Relaxed structures from a DFT study of Nb on As's site in As2Se3 (P21/c)

They can include metastable forms and reference structures, such as a clean host or a free molecule. Learned potentials proposed many of the starting structures, and made any amorphous part.

A periodic cell (As23NbSe36, charge +2), relaxed in r2SCAN+rVV10:
60
Lattice="0 9.9959 0 0.1042 0 12.0943 12.9675 0 0.0064" pbc="T T T"
As 3.76 6.761 0.144
As 12.478 6.806 0.142
As 8.142 6.804 0.169
Se 4.415 8.802 1.198
Se 8.79 8.847 1.221
Se 0.134 8.851 1.211
Se 10.544 2.091 1.43
Se 1.99 2.051 1.457
Se 6.294 2.059 1.503
Se 10.919 5.943 1.809
Se 2.25 5.919 1.871
Se 6.607 5.922 1.861
As 1.681 8.034 2.883
As 5.988 8.027 2.865
As 10.374 8.045 2.858
As 0.553 3.045 3.145
As 9.123 3.038 3.095
As 4.872 3.095 3.214
Se 4.336 0.939 4.167
Se 12.601 1.024 4.225
Se 8.841 0.95 4.384
Se 10.749 4.177 4.648
Se 0.266 6.997 4.579
Se 4.617 6.996 4.597
Se 8.926 7.11 4.594
Se 2.052 3.763 4.881
Se 6.494 3.839 4.883
Nb 10.869 2.068 5.69
As 2.778 1.703 5.873
As 7.029 1.795 5.962
As 1.68 8.191 6.187
As 6.022 8.209 6.199
As 10.384 8.213 6.223
Se 2.35 6.146 7.238
Se 10.997 6.143 7.256
Se 6.689 6.177 7.269
Se 12.426 2.697 7.499
Se 8.664 2.812 7.461
Se 4.184 2.939 7.465
Se 0.172 9.02 7.912
Se 4.483 9.067 7.896
Se 8.864 9.062 7.94
As 12.59 6.915 8.937
As 3.895 6.958 8.917
As 8.249 6.956 8.944
As 2.865 1.908 9.233
As 6.993 1.841 9.333
As 11.193 1.817 9.443
Se 2.252 4.026 10.209
Se 10.717 4.044 10.239
Se 6.56 4.069 10.185
Se 2.485 7.991 10.624
Se 6.831 7.983 10.643
Se 11.169 7.978 10.616
Se 4.562 1.178 10.845
Se 12.963 1.166 10.945
Se 8.541 1.158 11.026
As 0.689 3.249 11.903
As 5.038 3.286 11.942
As 9.16 3.312 11.941

A periodic cell (As23NbSe36), relaxed in r2SCAN+rVV10 with forces of up to 0.13 eV/Å left:
60
Lattice="0 9.9959 0 0.1042 0 12.0943 12.9675 0 0.0064" pbc="T T T"
As 3.715 6.763 0.129
As 12.335 6.777 0.092
As 8.044 6.738 0.167
Se 0.04 8.818 1.133
Se 4.379 8.813 1.184
Se 8.69 8.805 1.189
Se 6.299 2.046 1.489
Se 10.684 2.017 1.463
Se 2.005 2.075 1.512
Se 2.166 5.903 1.807
Se 6.534 5.895 1.896
Se 10.865 5.908 1.855
As 1.601 8.031 2.8
As 10.317 8.063 2.809
As 5.923 8.021 2.864
As 0.506 2.993 3.224
As 4.946 3.065 3.244
As 9.383 3.049 3.27
Se 12.843 0.652 4.204
Se 4.336 0.936 4.209
Se 8.948 0.872 4.39
Se 0.202 7.007 4.529
Se 4.517 7 4.582
Se 8.912 7.156 4.58
Se 6.622 3.747 4.875
Se 2.046 3.766 4.874
Se 10.899 3.53 5.041
Nb 11.266 1.061 5.943
As 2.817 1.752 5.93
As 7.193 1.711 5.97
As 1.569 8.283 6.078
As 5.918 8.23 6.177
As 10.229 8.46 6.199
Se 10.993 6.373 7.131
Se 6.547 6.169 7.234
Se 2.139 6.271 7.226
Se 12.648 2.697 7.449
Se 4.223 3.006 7.49
Se 8.669 2.823 7.557
Se 12.926 9.346 7.739
Se 4.398 9.093 7.875
Se 8.695 9.069 7.956
As 8.11 6.899 8.911
As 3.77 6.982 8.876
As 12.436 7.199 8.865
As 2.805 2.044 9.239
As 7.121 1.939 9.289
As 11.412 1.847 9.355
Se 10.811 4.021 10.216
Se 6.557 4.09 10.241
Se 2.255 4.163 10.241
Se 6.738 7.928 10.645
Se 2.433 8.014 10.63
Se 10.995 8.049 10.627
Se 0.15 1.214 10.942
Se 4.365 1.214 10.907
Se 8.619 1.174 11.006
As 9.328 3.243 12.001
As 0.739 3.283 11.983
As 5.011 3.26 11.962

A periodic cell (As23NbSe36, charge -2), relaxed in r2SCAN+rVV10 with forces of up to 0.17 eV/Å left:
60
Lattice="0 9.9959 0 0.1042 0 12.0943 12.9675 0 0.0064" pbc="T T T"
As 3.788 6.715 0.221
As 8.127 6.758 0.217
As 12.423 6.792 0.205
Se 0.203 8.848 1.189
Se 4.453 8.784 1.225
Se 8.695 8.86 1.212
Se 6.247 2.008 1.434
Se 1.918 2.142 1.446
Se 10.584 2.181 1.395
Se 2.225 5.912 1.927
Se 6.636 5.894 1.963
Se 10.92 6.049 1.986
As 10.403 8.255 2.837
As 1.664 8.041 2.943
As 6.004 8.02 2.918
As 9.124 3.289 3.015
As 4.838 3.025 3.161
As 0.449 3.098 3.154
Se 4.246 0.895 4.147
Se 12.657 0.85 4.139
Se 8.789 1.063 4.147
Se 4.602 6.988 4.628
Se 0.193 7.116 4.665
Se 9.141 7.52 4.739
Se 2.025 3.775 4.815
Se 6.425 3.776 4.839
Se 10.54 3.855 4.847
Nb 10.954 1.439 5.749
As 7.141 1.708 5.84
As 2.693 1.707 5.854
As 6.046 8.203 6.224
As 1.68 8.265 6.277
As 10.393 9.017 6.267
Se 2.361 6.149 7.226
Se 6.712 6.142 7.251
Se 11.019 6.313 7.272
Se 12.617 2.613 7.371
Se 8.635 2.849 7.417
Se 4.14 2.883 7.443
Se 4.521 9.013 7.946
Se 8.608 9.181 7.976
Se 0.376 9.029 8.125
As 12.524 6.816 8.946
As 3.914 6.879 8.925
As 8.294 6.965 8.905
As 11.354 1.81 9.225
As 2.739 1.947 9.21
As 7.125 1.864 9.176
Se 10.74 4.027 10.029
Se 6.51 4.041 10.131
Se 2.212 4.1 10.151
Se 2.52 7.9 10.664
Se 6.804 7.87 10.682
Se 11.143 7.952 10.679
Se 4.337 1.156 10.865
Se 8.592 1.176 10.93
Se 12.999 1.205 10.929
As 9.278 3.303 11.848
As 5.004 3.229 11.87
As 0.659 3.308 11.878

A periodic cell (As23NbSe36, charge -1, atomic moments summing to 0.7 μB), relaxed in r2SCAN+rVV10 with forces of up to 0.12 eV/Å left:
60
Lattice="0 9.9959 0 0.1042 0 12.0943 12.9675 0 0.0064" pbc="T T T"
As 3.778 6.71 0.221
As 8.16 6.764 0.205
As 12.434 6.795 0.206
Se 4.446 8.783 1.206
Se 0.192 8.856 1.187
Se 8.729 8.868 1.184
Se 6.242 2.034 1.433
Se 1.928 2.139 1.449
Se 10.577 2.182 1.395
Se 2.234 5.928 1.947
Se 6.659 5.93 1.947
Se 10.923 6.051 1.979
As 10.394 8.246 2.841
As 6.013 8.047 2.9
As 1.669 8.065 2.936
As 9.14 3.306 3.032
As 0.432 3.04 3.172
As 4.849 3.055 3.168
Se 12.752 0.846 4.115
Se 4.247 0.925 4.14
Se 8.781 1.069 4.144
Se 4.628 7.004 4.624
Se 0.199 7.124 4.651
Se 9.068 7.457 4.695
Se 6.45 3.791 4.843
Se 10.592 3.838 4.844
Se 1.995 3.765 4.855
Nb 10.953 1.408 5.708
As 7.133 1.724 5.84
As 2.704 1.714 5.865
As 6.049 8.213 6.227
As 1.683 8.256 6.266
As 10.3 8.875 6.299
Se 2.363 6.156 7.216
Se 6.754 6.158 7.244
Se 10.99 6.365 7.231
Se 12.545 2.619 7.367
Se 8.636 2.829 7.427
Se 4.138 2.906 7.45
Se 4.529 9.005 7.962
Se 8.667 9.164 8.016
Se 0.342 9.023 8.113
As 12.514 6.845 8.941
As 3.915 6.876 8.925
As 8.335 6.92 8.918
As 2.738 1.944 9.212
As 7.104 1.904 9.198
As 11.345 1.784 9.253
Se 10.749 4 10.052
Se 6.485 4.059 10.126
Se 2.192 4.09 10.165
Se 2.516 7.898 10.656
Se 6.832 7.863 10.654
Se 11.148 7.959 10.675
Se 4.33 1.161 10.872
Se 13.011 1.189 10.933
Se 8.566 1.196 10.954
As 4.981 3.237 11.877
As 0.645 3.294 11.879
As 9.266 3.318 11.859

A periodic cell (As23NbSe36, charge -1, atomic moments summing to 2 μB), relaxed in r2SCAN+rVV10 with forces of up to 0.13 eV/Å left:
60
Lattice="0 9.9959 0 0.1042 0 12.0943 12.9675 0 0.0064" pbc="T T T"
As 3.773 6.723 0.208
As 8.159 6.765 0.208
As 12.43 6.758 0.183
Se 0.153 8.834 1.158
Se 4.453 8.801 1.185
Se 8.753 8.864 1.187
Se 6.229 2.034 1.435
Se 10.6 2.135 1.402
Se 1.943 2.085 1.464
Se 2.24 5.948 1.936
Se 6.656 5.934 1.948
Se 10.916 6.028 1.954
As 10.403 8.218 2.85
As 1.653 8.098 2.901
As 6.011 8.065 2.884
As 9.178 3.199 3.087
As 0.424 2.961 3.205
As 4.812 3.048 3.156
Se 4.232 0.921 4.138
Se 12.706 0.85 4.155
Se 8.776 1.008 4.197
Se 4.615 7.036 4.608
Se 0.213 7.109 4.617
Se 9.033 7.38 4.67
Se 6.416 3.795 4.831
Se 10.621 3.872 4.844
Se 2.002 3.776 4.852
As 7.07 1.726 5.823
Nb 10.915 1.528 5.903
As 2.686 1.73 5.867
As 6.019 8.237 6.222
As 1.664 8.281 6.222
As 10.387 8.607 6.32
Se 2.321 6.184 7.216
Se 6.708 6.176 7.233
Se 11.041 6.303 7.213
Se 12.686 2.744 7.403
Se 8.616 2.835 7.382
Se 4.124 2.926 7.458
Se 4.5 9.034 7.949
Se 0.256 9.079 8.026
Se 8.771 9.127 8.022
As 3.886 6.901 8.911
As 8.269 6.918 8.925
As 12.558 6.897 8.938
As 7.122 1.892 9.194
As 11.393 1.905 9.194
As 2.728 1.962 9.217
Se 6.512 4.046 10.125
Se 10.765 4.079 10.119
Se 2.208 4.096 10.208
Se 2.505 7.921 10.655
Se 6.828 7.886 10.659
Se 11.147 7.952 10.656
Se 4.344 1.165 10.856
Se 8.61 1.197 10.931
Se 13.005 1.195 10.921
As 4.979 3.232 11.871
As 0.661 3.26 11.915
As 9.281 3.307 11.879

A periodic cell (As23NbSe36, charge +1, atomic moments summing to 0.7 μB), relaxed in r2SCAN+rVV10 with forces of up to 0.23 eV/Å left:
60
Lattice="0 9.9959 0 0.1042 0 12.0943 12.9675 0 0.0064" pbc="T T T"
As 3.716 6.759 0.128
As 12.336 6.784 0.087
As 8.055 6.751 0.172
Se 0.034 8.82 1.138
Se 4.367 8.817 1.173
Se 8.693 8.82 1.191
Se 10.687 2.023 1.456
Se 2.019 2.075 1.501
Se 6.3 2.052 1.488
Se 2.176 5.908 1.819
Se 10.863 5.913 1.849
Se 6.54 5.919 1.895
As 1.614 8.039 2.792
As 10.305 8.057 2.814
As 5.909 8.043 2.86
As 0.51 2.932 3.241
As 4.95 3.073 3.24
As 9.397 3.04 3.261
Se 12.91 0.694 4.189
Se 4.344 0.948 4.206
Se 8.979 0.88 4.395
Se 0.199 7.023 4.521
Se 4.508 7.006 4.575
Se 8.884 7.11 4.569
Se 2.031 3.753 4.91
Se 6.634 3.757 4.872
Se 10.937 3.543 5.029
Nb 11.274 1.108 5.947
As 2.832 1.746 5.943
As 7.181 1.724 5.956
As 1.591 8.264 6.072
As 5.907 8.231 6.174
As 10.172 8.365 6.209
Se 11 6.336 7.149
Se 6.553 6.175 7.227
Se 2.117 6.263 7.235
Se 12.617 2.728 7.461
Se 4.225 3.019 7.496
Se 8.664 2.808 7.557
Se 12.937 9.371 7.719
Se 4.39 9.08 7.882
Se 8.682 9.063 7.968
As 8.111 6.896 8.916
As 3.765 6.974 8.879
As 12.433 7.231 8.86
As 2.812 2.039 9.244
As 7.109 1.927 9.292
As 11.4 1.835 9.373
Se 10.807 4.015 10.218
Se 6.565 4.086 10.228
Se 2.245 4.154 10.253
Se 6.738 7.932 10.641
Se 2.43 8.008 10.629
Se 10.992 8.061 10.626
Se 0.154 1.203 10.939
Se 4.369 1.215 10.911
Se 8.613 1.168 11.008
As 9.315 3.243 11.992
As 0.724 3.279 11.969
As 5.021 3.269 11.956

A periodic cell (As23NbSe36, charge +2), relaxed in r2SCAN+rVV10 with forces of up to 0.12 eV/Å left:
60
Lattice="0 9.9959 0 0.1042 0 12.0943 12.9675 0 0.0064" pbc="T T T"
As 3.774 6.792 0.182
As 8.128 6.784 0.186
As 12.555 6.92 0.23
Se 4.411 8.835 1.242
Se 8.744 8.838 1.246
Se 0.122 8.981 1.277
Se 6.235 2.123 1.447
Se 1.933 2.246 1.426
Se 10.602 2.05 1.496
Se 2.09 6.003 1.802
Se 6.599 5.948 1.883
Se 11.011 6.017 1.868
As 1.693 8.12 2.907
As 6.004 8.055 2.897
As 10.368 8.121 2.884
As 4.835 3.147 3.186
As 9.116 3.082 3.153
As 0.518 3.16 3.195
Se 8.408 0.937 4.026
Se 4.244 1.007 4.143
Se 12.999 0.965 4.091
Se 0.29 7.035 4.607
Se 4.625 7.03 4.639
Se 9.03 7.021 4.62
Se 10.658 3.691 4.915
Se 2.104 3.898 4.877
Se 6.417 3.88 4.884
As 11.217 1.484 5.666
As 7 1.757 5.82
As 2.736 1.827 5.878
As 10.579 8.075 6.162
As 1.664 8.247 6.207
As 6.019 8.289 6.204
Se 2.198 6.224 7.326
Se 6.91 6.334 7.278
Se 11.014 6.054 7.354
Se 8.516 2.852 7.459
Se 4.168 2.99 7.514
Se 12.414 2.334 7.598
Se 4.495 9.075 7.919
Se 9.151 9.268 7.907
Se 0.102 9.05 8.032
As 3.897 6.968 8.923
As 12.551 6.911 9.018
As 8.388 7.14 9.011
As 7.06 1.923 9.147
As 2.768 1.948 9.212
Nb 11.115 1.011 9.361
Se 10.865 3.499 10
Se 2.015 4.045 10.135
Se 6.627 4.027 10.174
Se 2.548 8.023 10.641
Se 11.137 8.192 10.609
Se 6.834 8.01 10.655
Se 8.813 1.04 10.771
Se 13.01 1.005 10.913
Se 4.317 1.246 10.927
As 0.522 3.204 11.836
As 9.376 3.146 11.883
As 5.003 3.325 11.889

A periodic cell (As23NbSe36), relaxed in r2SCAN+rVV10 with forces of up to 0.12 eV/Å left:
60
Lattice="0 9.9959 0 0.1042 0 12.0943 12.9675 0 0.0064" pbc="T T T"
As 3.805 6.748 0.211
As 8.135 6.768 0.196
As 12.548 6.625 0.264
Se 0.17 8.775 1.167
Se 4.442 8.826 1.216
Se 8.852 8.823 1.197
Se 1.788 2.04 1.294
Se 6.229 2.097 1.461
Se 10.562 2.061 1.478
Se 6.612 5.955 1.933
Se 10.975 5.912 1.988
Se 2.306 5.954 1.953
As 1.708 8.117 2.905
As 6.045 8.091 2.885
As 10.442 8.103 2.87
As 0.466 2.938 3.141
As 4.853 3.092 3.248
As 9.141 3.082 3.189
Se 0.036 0.796 4.102
Se 8.492 0.937 4.126
Se 4.326 0.946 4.219
Se 0.317 7.021 4.611
Se 4.691 7.101 4.662
Se 9.045 7.177 4.659
Se 2.088 3.786 4.78
Se 10.672 3.739 4.915
Se 6.443 3.87 4.929
As 11.283 1.592 5.864
As 2.699 1.756 5.864
As 7.109 1.772 5.911
As 1.706 8.207 6.236
As 10.624 8.257 6.189
As 6.058 8.364 6.251
Se 2.419 6.145 7.231
Se 10.969 6.172 7.288
Se 6.983 6.41 7.32
Se 12.541 2.719 7.536
Se 4.081 2.937 7.522
Se 8.601 2.992 7.582
Se 9.277 9.494 7.944
Se 0.209 8.99 8.022
Se 4.519 9.077 7.978
As 3.953 6.927 8.935
Nb 10.8 1.536 8.993
As 12.597 6.825 8.975
As 8.446 7.206 9.048
As 2.697 1.886 9.226
As 7.034 2.048 9.237
Se 10.713 3.928 10.094
Se 1.915 3.957 10.165
Se 6.489 4.138 10.262
Se 2.517 7.912 10.649
Se 12.529 0.988 10.68
Se 11.215 7.766 10.728
Se 6.874 8.045 10.697
Se 8.753 1.25 10.833
Se 4.331 1.206 10.887
As 0.334 3.099 11.791
As 4.911 3.276 11.947
As 9.324 3.347 11.959

A periodic cell (As23NbSe36, charge -2), relaxed in r2SCAN+rVV10 with forces of up to 0.12 eV/Å left:
60
Lattice="0 9.9959 0 0.1042 0 12.0943 12.9675 0 0.0064" pbc="T T T"
As 3.6 6.738 0.128
As 8.04 6.791 0.137
As 12.346 6.849 0.069
As 9.52 3.437 0.289
Se 12.875 8.92 1.134
Se 1.964 1.969 1.196
Se 4.307 8.786 1.185
Se 8.669 8.844 1.185
Se 6.359 1.896 1.436
Se 10.816 1.943 1.595
Se 2.007 5.969 1.743
Se 6.505 5.909 1.828
Se 10.851 5.902 1.794
As 5.881 8.004 2.841
As 1.486 8.241 2.82
As 10.205 7.996 2.857
As 0.61 2.724 3.108
As 9.343 2.893 3.245
As 5.07 2.91 3.268
Se 0.293 0.61 4.098
Se 4.441 0.809 4.255
Se 0.179 7.057 4.522
Se 2.284 3.72 4.639
Se 8.829 6.945 4.56
Se 4.525 6.954 4.58
Se 8.929 0.666 4.665
Se 6.7 3.647 4.881
Se 10.809 3.892 4.871
As 2.774 1.73 5.831
As 7.291 1.574 6.048
As 10.217 8.248 6.134
As 1.556 8.257 6.146
As 5.978 8.138 6.169
As 11.452 1.972 6.29
Se 2.224 6.182 7.177
Se 6.595 6.101 7.279
Se 10.795 6.139 7.279
Se 4.224 2.913 7.469
Se 0.149 3.052 7.54
Se 8.604 3.051 7.712
Se 12.979 9.091 7.823
Se 4.451 9.045 7.853
Se 8.703 9.041 7.869
Nb 11.013 2.56 8.894
As 8.177 6.907 8.933
As 3.777 6.952 8.859
As 12.367 6.961 8.891
As 2.811 1.94 9.186
As 7.195 2.076 9.467
Se 2.27 4.052 10.2
Se 10.929 4.53 10.197
Se 6.542 4.15 10.433
Se 12.628 1.339 10.592
Se 2.391 8.003 10.561
Se 6.751 7.978 10.618
Se 11.02 8.09 10.586
Se 9.221 1.533 10.75
Se 4.431 1.145 10.839
As 0.599 3.197 11.777
As 4.949 3.139 12.051

A periodic cell (As23NbSe36, charge -2, atomic moments summing to 1.4 μB), relaxed in r2SCAN+rVV10 with forces of up to 0.12 eV/Å left:
60
Lattice="0 9.9959 0 0.1042 0 12.0943 12.9675 0 0.0064" pbc="T T T"
As 12.479 6.734 0.129
As 8.161 6.774 0.149
As 3.691 6.677 0.153
Se 4.425 8.774 1.133
Se 8.821 8.848 1.149
Se 0.032 8.866 1.08
Se 1.925 1.918 1.226
Se 6.262 1.996 1.463
Se 10.638 2.014 1.502
Se 2.138 5.95 1.791
Se 6.635 5.947 1.859
Se 10.954 5.935 1.877
As 5.99 8.072 2.814
As 10.409 8.097 2.823
As 1.565 8.303 2.845
As 0.545 2.645 3.098
As 4.869 2.942 3.259
As 9.293 3.008 3.302
Se 0.291 0.498 4.068
Se 4.29 0.823 4.238
Se 8.639 0.881 4.272
Se 0.263 7.079 4.531
Se 4.621 7.042 4.565
Se 9.007 7.093 4.572
Se 2.125 3.718 4.669
Se 6.441 3.773 4.925
Se 10.807 3.704 5.008
As 2.636 1.732 5.86
As 7.167 1.73 5.976
As 1.665 8.252 6.153
As 6.021 8.255 6.172
As 10.455 8.276 6.156
As 11.51 1.782 6.393
Se 2.318 6.161 7.161
Se 6.793 6.237 7.226
Se 11.043 6.199 7.206
Se 4.066 2.941 7.487
Se 8.581 3.063 7.675
Se 12.917 3.103 7.707
Se 4.49 9.043 7.895
Se 0.216 9.099 7.924
Se 8.924 9.194 7.865
As 3.868 6.91 8.863
As 12.576 6.965 8.915
As 8.347 7.052 8.906
Nb 10.812 2.104 8.969
As 2.646 1.958 9.196
As 7.018 2.079 9.31
Se 2.125 4.061 10.233
Se 10.705 4.312 10.326
Se 6.446 4.14 10.355
Se 2.48 7.944 10.576
Se 6.87 7.99 10.615
Se 11.159 7.979 10.609
Se 12.549 1.236 10.73
Se 4.328 1.172 10.839
Se 8.865 1.322 10.775
As 0.514 3.155 11.843
As 4.857 3.184 12.005
As 9.354 3.363 12.044

A periodic cell (As23NbSe36, charge -3, atomic moments summing to 0.7 μB), relaxed in r2SCAN+rVV10 with forces of up to 0.11 eV/Å left:
60
Lattice="0 9.9959 0 0.1042 0 12.0943 12.9675 0 0.0064" pbc="T T T"
As 9.464 3.337 0.069
As 3.618 6.731 0.149
As 8.03 6.782 0.131
As 12.353 6.83 0.091
Se 12.907 8.914 1.14
Se 1.975 1.961 1.214
Se 4.309 8.791 1.206
Se 8.669 8.829 1.191
Se 6.396 1.894 1.447
Se 10.773 2 1.556
Se 6.51 5.903 1.846
Se 10.83 5.892 1.807
Se 2.037 5.962 1.761
As 1.496 8.258 2.842
As 5.89 8.008 2.858
As 10.222 7.995 2.857
As 0.635 2.718 3.117
As 9.327 3.026 3.238
As 5.065 2.92 3.26
Se 0.327 0.586 4.084
Se 4.47 0.809 4.29
Se 0.179 7.077 4.542
Se 8.885 0.718 4.591
Se 4.536 6.977 4.604
Se 8.834 6.987 4.582
Se 2.308 3.723 4.65
Se 6.673 3.706 4.845
Se 10.796 3.876 4.886
As 2.801 1.746 5.86
As 7.301 1.605 6.03
As 6.009 8.165 6.186
As 1.559 8.265 6.17
As 10.193 8.323 6.153
As 11.424 1.889 6.275
Se 2.234 6.183 7.185
Se 6.615 6.104 7.298
Se 10.767 6.169 7.309
Se 4.228 2.943 7.481
Se 0.105 3.017 7.514
Se 8.62 3.11 7.657
Se 8.659 9.107 7.818
Se 4.457 9.055 7.867
Se 12.989 9.087 7.865
Nb 11.018 2.368 8.894
As 8.204 6.881 8.934
As 12.355 6.938 8.905
As 3.788 6.952 8.873
As 2.804 1.972 9.199
As 7.188 2.114 9.358
Se 2.292 4.083 10.226
Se 10.792 4.439 10.24
Se 6.556 4.152 10.422
Se 12.694 1.345 10.613
Se 2.393 7.989 10.578
Se 6.747 7.957 10.611
Se 11.032 8.069 10.611
Se 9.133 1.382 10.691
Se 4.422 1.142 10.841
As 0.618 3.22 11.804
As 4.992 3.125 12.058

A periodic cell (As23NbSe36, charge -3, atomic moments summing to 1.9 μB), relaxed in r2SCAN+rVV10 with forces of up to 0.12 eV/Å left:
60
Lattice="0 9.9959 0 0.1042 0 12.0943 12.9675 0 0.0064" pbc="T T T"
As 12.388 6.763 0.125
As 3.631 6.688 0.163
As 8.04 6.765 0.154
Se 12.92 8.876 1.127
Se 2.002 1.913 1.203
Se 4.333 8.772 1.182
Se 8.702 8.83 1.178
Se 6.362 1.958 1.451
Se 10.696 2.012 1.485
Se 2.054 5.933 1.766
Se 6.523 5.896 1.878
Se 10.87 5.918 1.873
As 10.284 8.055 2.848
As 5.899 8.021 2.852
As 1.519 8.3 2.854
As 0.631 2.648 3.078
As 5.001 2.958 3.244
As 9.361 3.035 3.28
Se 0.333 0.521 4.077
Se 4.44 0.836 4.287
Se 8.776 0.885 4.334
Se 2.237 3.713 4.64
Se 4.54 7.012 4.608
Se 0.22 7.087 4.553
Se 8.887 7.079 4.595
Se 6.579 3.781 4.861
Se 10.893 3.769 4.933
As 2.751 1.748 5.857
As 7.26 1.7 5.974
As 5.99 8.223 6.189
As 1.613 8.251 6.185
As 10.316 8.323 6.179
As 11.551 1.824 6.36
Se 2.271 6.16 7.187
Se 10.885 6.21 7.247
Se 6.662 6.161 7.301
Se 4.167 2.964 7.475
Se 8.64 3.096 7.644
Se 13.005 3.136 7.645
Se 8.806 9.224 7.809
Se 0.118 9.076 7.92
Se 4.466 9.058 7.893
Nb 10.887 2.133 8.901
As 3.819 6.932 8.882
As 8.212 6.934 8.944
As 12.44 6.947 8.923
As 2.743 1.966 9.183
As 7.093 2.135 9.282
Se 2.232 4.056 10.239
Se 10.805 4.299 10.349
Se 6.52 4.179 10.357
Se 6.759 7.949 10.632
Se 2.42 7.961 10.588
Se 11.066 8.019 10.62
Se 12.67 1.241 10.665
Se 8.945 1.355 10.724
Se 4.423 1.159 10.814
As 0.573 3.138 11.816
As 4.957 3.15 12.019
As 9.427 3.372 12.043

A periodic cell (As23NbSe36, charge -1, atomic moments summing to 0.7 μB), relaxed in r2SCAN+rVV10 with forces of up to 0.14 eV/Å left:
60
Lattice="0 9.9959 0 0.1042 0 12.0943 12.9675 0 0.0064" pbc="T T T"
As 12.63 6.596 0.224
As 3.832 6.707 0.197
As 8.228 6.824 0.179
Se 0.212 8.75 1.115
Se 1.773 1.958 1.198
Se 4.472 8.818 1.175
Se 8.958 8.876 1.169
Se 6.184 2.139 1.489
Se 10.479 2.088 1.503
Se 2.337 5.901 1.878
Se 11.027 5.907 1.943
Se 6.711 6.013 1.9
As 6.09 8.144 2.836
As 10.545 8.106 2.838
As 1.731 8.173 2.897
As 0.437 2.593 3.146
As 4.776 3.083 3.286
As 9.13 3.121 3.285
Se 0.328 0.45 4.123
Se 4.31 0.909 4.202
Se 8.464 0.981 4.198
Se 0.381 6.986 4.577
Se 4.763 7.118 4.617
Se 9.109 7.2 4.61
Se 2.008 3.672 4.749
Se 10.658 3.699 5.026
Se 6.347 3.894 4.973
As 2.615 1.648 5.831
As 7.026 1.8 5.943
As 11.239 1.615 6.2
As 1.779 8.162 6.208
As 10.681 8.242 6.171
As 6.105 8.39 6.219
Se 2.532 6.091 7.182
Se 11.006 6.156 7.284
Se 7.042 6.452 7.28
Se 4.014 2.893 7.504
Se 8.443 3.072 7.635
Se 12.656 2.734 7.676
Se 9.206 9.46 7.875
Se 0.298 8.941 7.978
Se 4.555 9.084 7.954
Nb 10.632 1.799 8.923
As 12.659 6.801 8.947
As 4.018 6.921 8.904
As 8.526 7.312 9
As 2.666 1.853 9.225
As 6.865 2.128 9.286
Se 1.931 3.927 10.168
Se 10.547 4.107 10.161
Se 6.333 4.211 10.315
Se 2.56 7.881 10.608
Se 11.321 7.806 10.688
Se 6.944 8.097 10.675
Se 12.314 1.073 10.761
Se 8.617 1.325 10.839
Se 4.324 1.199 10.893
As 0.308 3.064 11.77
As 4.793 3.272 11.998
As 9.216 3.387 12.008

A periodic cell (As23NbSe36, charge -1, atomic moments summing to 2 μB), relaxed in r2SCAN+rVV10 with forces of up to 0.19 eV/Å left:
60
Lattice="0 9.9959 0 0.1042 0 12.0943 12.9675 0 0.0064" pbc="T T T"
As 12.589 6.644 0.211
As 3.896 6.746 0.182
As 8.236 6.793 0.189
Se 0.258 8.78 1.113
Se 4.532 8.837 1.18
Se 8.957 8.86 1.16
Se 1.731 1.997 1.322
Se 6.194 2.105 1.5
Se 10.491 2.076 1.477
Se 2.411 5.931 1.915
Se 11.037 5.9 1.939
Se 6.72 5.98 1.917
As 10.527 8.089 2.842
As 1.77 8.083 2.866
As 6.13 8.121 2.856
As 0.389 2.88 3.147
As 9.105 3.109 3.223
As 4.789 3.053 3.294
Se 12.923 0.752 4.13
Se 4.251 0.908 4.23
Se 8.49 0.972 4.184
Se 0.393 6.999 4.573
Se 4.779 7.107 4.626
Se 9.097 7.164 4.601
Se 2.015 3.755 4.78
Se 10.673 3.748 4.929
Se 6.349 3.857 4.985
As 2.572 1.712 5.867
As 11.327 1.675 6.013
As 7.063 1.771 5.953
As 1.784 8.187 6.21
As 10.626 8.266 6.169
As 6.133 8.364 6.232
Se 2.518 6.115 7.191
Se 11.056 6.16 7.235
Se 7.025 6.381 7.269
Se 3.965 2.877 7.538
Se 12.669 2.729 7.603
Se 8.505 3.017 7.652
Se 9.199 9.395 7.906
Se 0.311 8.974 7.974
Se 4.584 9.067 7.96
As 12.669 6.817 8.919
As 4.029 6.906 8.904
Nb 10.595 1.677 8.988
As 8.522 7.176 8.986
As 2.583 1.851 9.264
As 6.882 2.083 9.279
Se 1.905 3.949 10.195
Se 10.63 4.065 10.178
Se 6.341 4.179 10.3
Se 2.589 7.895 10.614
Se 11.304 7.822 10.66
Se 6.96 8.02 10.656
Se 12.411 1.035 10.809
Se 4.275 1.192 10.917
Se 8.586 1.295 10.87
As 0.272 3.064 11.794
As 4.819 3.252 12.001
As 9.219 3.394 11.972
